formula	space group	measured	functional	result
Nb3Co5	Cmmm	-	DFT (r2SCAN)	average QTAIM charge of Nb 1.05 e; average QTAIM charge of Co -0.63 e
CsCa2Cl5	Immm	-	r²SCAN+rVV10	E(VB) − E(VB−1) 0.10 eV
K3Li2PbF9	P-3m1	-	r²SCAN shifted to the HSE06 gap	ordinary refractive index at 589 nm 1.48; refractive index at 589 nm for light polarized along c 1.51
ZrTi4Cu	P4/mmm	-	DFT (r2SCAN)	Zr 4d PDOS per atom integrated over occupied states 3.3; occupied Zr 4d band center relative to the Fermi level -1.43 eV; Ti 3d PDOS per atom integrated over occupied states 2.9; occupied Ti 3d band center relative to the Fermi level -1.32 eV; Cu 3d PDOS per atom integrated over occupied states 9.7; occupied Cu 3d band center relative to the Fermi level -3.58 eV
Ca2RuCu3Ge4	P-4m2	-	DFT (r2SCAN)	reflectivity at 450 nm 45 %; reflectivity at 550 nm 60 %; reflectivity at 633 nm 62 %; reflectivity at 650 nm 64 %
LiO2	Pbca	LiO2 (Fm-3m): volume 8.59 Å³/atom (diffraction)	DFT (r2SCAN)	volume 10 Å^3/atom
EuCoSiN	P4/nmm	-	DFT (r2SCAN)	EFG tensor eigenvalue Vzz for Co 0.56 ×10²¹ V/m²; EFG asymmetry (Co) 0.00; absolute value of eQV_zz/h at the cobalt nucleus 5.69 MHz; maximum cobalt nuclear quadrupole resonance (NQR) frequency 1.22 MHz; EFG tensor eigenvalue Vzz for Si -2.49 ×10²¹ V/m²; EFG asymmetry (Si) 0.00
CoSc7I12	R-3	-	r²SCAN+rVV10	volume 32 Å^3/atom
AgPdGaO4	Imma	-	DFT (r2SCAN)	K/G 3.93; longitudinal sound velocity vL 5.60 km s⁻¹; transverse elastic wave velocity vt 2.44 km s⁻¹; average sound velocity 2.76 km s⁻¹; θ_Debye 360 K; minimum lattice thermal conductivity 1.1 W/m·K
Tl2TaSCl5	I4mm	-	r²SCAN+rVV10	E_above_hull 0.0 meV/atom; cohesive energy Ec 3.94 eV/atom; mass density 5.63 g cm⁻³; ΔEf with SOC -1.374 eV/atom
Ba2CuO4	I4/mmm	-	DFT (r2SCAN)	PDOS(EF) of barium 5d orbitals per eV per atom of Ba 0.017; PDOS(EF) of copper 3d orbitals per eV per atom of Cu 0.24; PDOS(EF) of oxygen 2p orbitals per eV per atom of O 0.49
CaFeAl11	C2/m	-	DFT (r2SCAN)	product of resistivity and electron mean free path along the least favourable axis 27.3 ×10⁻¹⁶ Ω m²